Relaxed structures from a DFT study of Y on Zr's site in ZrO2 (P42/nmc)

They can include metastable forms and reference structures, such as a clean host or a free molecule. Learned potentials proposed many of the starting structures, and made any amorphous part.

A periodic cell (O96YZr47, charge +1), relaxed in r2SCAN:
144
Lattice="0 -7.2017 10.4544 7.2017 -10.8025 0 7.2017 10.8025 0" pbc="T T T"
O 8.088 -6.132 0.22
O 8.105 -2.672 0.227
O 4.417 0.892 0.2
O 11.781 0.886 0.249
O 8.105 7.907 0.23
O 4.614 -6.367 0.269
O 11.803 -2.662 0.276
O 4.391 -2.645 0.27
O 8.105 0.892 0.254
O 4.393 4.424 0.27
O 8.111 4.453 0.26
O 8.001 -9.915 1.343
Zr 8.102 -7.808 1.349
Zr 4.501 -4.502 1.276
Zr 11.699 -4.522 1.29
Zr 8.113 -4.391 1.339
Zr 4.519 -0.88 1.323
Zr 8.117 -0.898 1.314
Zr 11.708 -0.907 1.335
Zr 4.521 2.661 1.338
Zr 8.115 2.673 1.323
Zr 11.713 2.684 1.328
Zr 0.905 -1.217 1.357
Zr 8.104 6.173 1.359
O 2.701 -4.526 2.341
O 6.314 -4.513 2.331
O 9.898 -4.51 2.344
O 6.318 -0.984 2.33
O 9.912 2.679 2.349
O 6.323 2.757 2.343
O 6.311 6.281 2.346
O 6.284 -8.048 2.387
O 9.92 -8.043 2.371
O 2.727 -0.989 2.373
O 13.483 -1 2.382
O 9.909 -0.911 2.354
O 8.017 -9.934 2.812
O 4.63 0.891 2.774
O 4.48 -6.281 2.874
O 8.105 -6.294 2.876
O 4.52 -2.762 2.884
O 11.683 -2.757 2.885
O 0.908 -2.736 2.89
O 8.123 -2.713 2.869
O 8.094 0.886 2.865
O 11.683 0.881 2.873
O 4.519 4.523 2.886
O 8.12 4.493 2.925
Zr 6.274 -6.304 3.921
Zr 9.937 -6.324 3.933
Zr 2.745 -2.7 3.936
Zr 6.309 -2.704 3.921
Zr 9.912 -2.719 3.935
Zr 13.477 -2.712 3.941
Y 2.774 0.882 3.943
Zr 6.318 0.898 3.94
Zr 9.872 0.898 3.945
Zr 6.18 -9.913 3.991
Zr 2.721 -6.288 3.952
Zr 6.297 4.496 3.951
O 6.345 -0.9 4.948
O 6.245 -11.713 4.975
O 6.244 -8.108 4.97
O 2.695 -4.486 4.984
O 6.305 -4.505 4.95
O 9.903 -4.526 4.97
O 13.492 -4.513 4.973
O 9.909 -0.91 4.96
O 6.327 2.686 4.968
O 9.913 2.701 4.964
O 9.91 -8.023 5.07
O 2.701 -1.01 5.082
O 8.042 -9.916 5.423
O 4.499 -9.913 5.489
O 4.496 -6.291 5.471
O 8.041 -6.313 5.487
O 11.746 -6.307 5.484
O 0.822 -2.716 5.509
O 4.566 -2.703 5.489
O 8.115 -2.713 5.492
O 11.69 -2.714 5.494
O 4.548 0.885 5.505
O 8.141 0.904 5.501
O 8.104 4.502 5.601
Zr 8.122 -11.713 6.523
Zr 4.517 -8.095 6.526
Zr 8.122 -8.121 6.505
Zr 11.672 -8.109 6.534
Zr 4.52 -4.495 6.519
Zr 8.1 -4.515 6.513
Zr 11.693 -4.511 6.523
Zr 8.098 -0.912 6.531
Zr 0.891 -4.477 6.58
Zr 4.481 -0.914 6.559
Zr 11.703 -0.923 6.555
Zr 8.095 2.683 6.581
O 6.308 -11.729 7.575
O 9.892 -11.709 7.628
O 2.723 -8.072 7.584
O 6.316 -8.126 7.565
O 9.886 -8.143 7.614
O 2.73 -4.541 7.587
O 6.312 -4.494 7.57
O 9.89 -4.491 7.569
O 13.471 -4.535 7.595
O 6.307 -0.893 7.575
O 9.891 -0.888 7.577
O 6.273 2.73 7.589
O 4.557 -6.318 8.048
O 8.108 -13.546 8.106
O 4.491 -9.901 8.101
O 8.1 -9.926 8.075
O 8.109 -6.313 8.096
O 11.643 -6.315 8.075
O 4.489 -2.708 8.104
O 8.098 -2.694 8.112
O 11.704 -2.701 8.104
O 4.503 0.896 8.115
O 8.098 0.927 8.11
O 0.891 -6.307 8.319
Zr 6.297 -9.889 9.11
Zr 9.9 -9.896 9.134
Zr 2.794 -6.311 9.087
Zr 6.326 -6.313 9.133
Zr 13.403 -6.316 9.109
Zr 6.292 -2.735 9.128
Zr 9.903 -2.732 9.126
Zr 6.3 -13.498 9.159
Zr 2.697 -9.92 9.164
Zr 9.873 -6.316 9.158
Zr 2.697 -2.705 9.176
Zr 6.298 0.876 9.161
O 6.516 -15.358 10.203
O 6.208 -11.652 10.167
O 9.982 -11.667 10.2
O 2.453 -8.054 10.197
O 6.277 -8.094 10.184
O 9.929 -8.099 10.211
O 2.446 -4.569 10.199
O 6.277 -4.53 10.191
O 9.936 -4.523 10.192
O 6.217 -0.97 10.176
O 10.003 -0.962 10.172
O 6.521 2.729 10.202

A periodic cell (O40YZr19, charge +1), relaxed in HSE06:
60
Lattice="3.6008 7.2017 -5.2272 3.6008 7.2017 5.2272 7.2017 -3.6008 -5.2272" pbc="T T T"
O 9.863 2.507 -8.132
O 8.139 4.523 -7.625
Zr 6.274 4.534 -6.56
Zr 9.797 4.596 -6.452
O 6.357 2.688 -5.584
O 9.846 2.772 -5.553
O 6.097 6.392 -5.478
O 9.905 6.381 -5.476
O 13.761 9.927 -5.53
O 8.051 8.144 -5.054
O 8.136 1.021 -5.034
O 4.595 4.36 -5.037
O 8.05 4.623 -5.035
O 11.725 8.16 -5.016
Zr 4.502 2.579 -3.954
Zr 8.092 2.825 -3.991
Zr 8.139 -0.616 -3.887
Zr 4.507 5.995 -3.889
Zr 11.739 6.333 -3.939
Zr 8.1 6.415 -3.911
Zr 8.12 9.903 -3.922
Zr 11.713 9.904 -3.928
O 4.383 8.088 -3.835
O 6.31 -0.822 -2.851
O 2.721 2.665 -2.865
O 6.311 2.654 -2.947
O 9.88 2.772 -2.949
O 6.321 6.241 -2.858
O 9.888 6.175 -2.915
O 9.921 10.027 -2.94
O 6.343 9.967 -2.849
O 8.243 8.099 -2.484
O 4.535 0.925 -2.421
O 8.144 0.929 -2.385
O 4.505 4.452 -2.38
O 8.049 4.452 -2.412
O 11.648 8.02 -2.407
O 4.399 8.051 -2.408
O 8.109 11.79 -2.385
Zr 2.787 0.909 -1.391
Zr 6.328 0.944 -1.358
Zr 9.831 4.467 -1.431
Zr 2.65 4.511 -1.311
Zr 6.294 4.502 -1.333
Zr 9.937 8.04 -1.304
Y 6.373 8.066 -1.284
Zr 6.349 11.683 -1.295
O 2.431 2.607 -0.266
O 6.262 2.73 -0.298
O 10.136 6.217 -0.281
O 6.273 6.141 -0.152
O 6.306 9.969 -0.171
O 4.295 4.467 0.24
O 8.22 4.457 0.197
O 8.199 8 0.212
O 4.464 8.111 0.273
Zr 8.131 6.211 1.307
Zr 4.518 6.288 1.305
O 6.359 6.312 2.365
O 4.524 8.054 2.998

A periodic cell (O40YZr19, charge +1), relaxed in DD-RSH-CAM:
60
Lattice="3.6008 7.2017 -5.2272 3.6008 7.2017 5.2272 7.2017 -3.6008 -5.2272" pbc="T T T"
O 9.86 2.499 -8.145
O 8.138 4.531 -7.611
Zr 6.271 4.535 -6.558
Zr 9.792 4.597 -6.451
O 6.361 2.689 -5.6
O 9.84 2.773 -5.567
O 6.099 6.389 -5.489
O 9.902 6.383 -5.489
O 13.759 9.922 -5.541
O 8.136 1.022 -5.021
O 4.599 4.359 -5.022
O 8.057 4.624 -5.024
O 8.047 8.146 -5.04
O 11.72 8.157 -5.004
Zr 4.499 2.577 -3.954
Zr 8.094 2.827 -3.994
Zr 8.14 -0.617 -3.885
Zr 4.506 5.995 -3.886
Zr 11.74 6.333 -3.938
Zr 8.104 6.418 -3.91
Zr 8.121 9.904 -3.924
Zr 11.713 9.902 -3.931
O 4.385 8.088 -3.822
O 6.311 2.652 -2.963
O 9.881 2.776 -2.961
O 9.921 10.033 -2.958
O 6.307 -0.814 -2.864
O 2.721 2.661 -2.876
O 6.324 6.237 -2.867
O 9.89 6.168 -2.928
O 6.346 9.968 -2.859
O 8.248 8.094 -2.473
O 4.534 0.932 -2.409
O 8.146 0.917 -2.375
O 8.05 4.446 -2.401
O 4.504 4.463 -2.37
O 11.647 8.018 -2.393
O 4.395 8.052 -2.404
O 8.109 11.79 -2.371
Zr 2.785 0.91 -1.389
Zr 6.327 0.942 -1.363
Zr 9.834 4.466 -1.431
Zr 2.646 4.516 -1.31
Zr 6.295 4.503 -1.338
Zr 9.94 8.04 -1.3
Y 6.374 8.065 -1.284
Zr 6.35 11.679 -1.294
O 2.43 2.611 -0.277
O 6.259 2.731 -0.317
O 10.135 6.219 -0.292
O 6.273 6.137 -0.162
O 6.306 9.971 -0.181
O 8.224 4.455 0.211
O 8.194 8.001 0.223
O 4.29 4.47 0.254
O 4.466 8.111 0.288
Zr 8.13 6.209 1.308
Zr 4.521 6.288 1.307
O 6.359 6.315 2.354
O 4.525 8.052 3.014

A periodic cell (O40YZr19, charge +1), relaxed in r2SCAN with forces of up to 0.40 eV/Å left:
60
Lattice="3.6008 7.2017 -5.2272 3.6008 7.2017 5.2272 7.2017 -3.6008 -5.2272" pbc="T T T"
O 9.869 2.516 -8.123
O 8.145 4.513 -7.641
Zr 6.279 4.532 -6.566
Zr 9.806 4.598 -6.456
O 6.36 2.684 -5.574
O 9.848 2.77 -5.544
O 6.096 6.397 -5.468
O 9.906 6.383 -5.46
O 13.759 9.934 -5.517
O 4.594 4.36 -5.054
O 8.056 8.143 -5.068
O 8.137 1.014 -5.046
O 8.041 4.623 -5.045
O 11.729 8.164 -5.028
Zr 4.502 2.579 -3.956
Zr 8.09 2.822 -3.992
Zr 8.14 -0.62 -3.885
Zr 4.507 5.996 -3.893
Zr 11.735 6.334 -3.938
Zr 8.089 6.415 -3.913
Zr 8.118 9.903 -3.92
Zr 11.713 9.905 -3.926
O 4.379 8.088 -3.837
O 2.722 2.675 -2.856
O 6.311 2.653 -2.935
O 9.877 2.765 -2.94
O 9.88 6.174 -2.905
O 6.31 6.253 -2.854
O 9.92 10.024 -2.926
O 6.319 -0.831 -2.836
O 6.337 9.956 -2.839
O 8.236 8.105 -2.492
O 4.538 0.914 -2.426
O 8.148 0.952 -2.388
O 4.509 4.43 -2.384
O 8.043 4.461 -2.423
O 4.405 8.047 -2.389
O 11.645 8.019 -2.423
O 8.107 11.795 -2.4
Zr 2.789 0.908 -1.392
Zr 6.334 0.951 -1.351
Zr 9.825 4.467 -1.431
Zr 2.651 4.507 -1.316
Zr 6.294 4.502 -1.329
Zr 9.934 8.038 -1.309
Y 6.373 8.068 -1.285
Zr 6.35 11.689 -1.297
O 2.437 2.599 -0.251
O 6.262 2.733 -0.276
O 10.134 6.214 -0.266
O 6.305 9.966 -0.167
O 6.272 6.148 -0.147
O 4.294 4.466 0.231
O 8.213 4.456 0.178
O 8.207 8 0.21
O 4.46 8.114 0.252
Zr 8.138 6.209 1.301
Zr 4.519 6.294 1.302
O 6.362 6.308 2.371
O 4.522 8.056 2.981
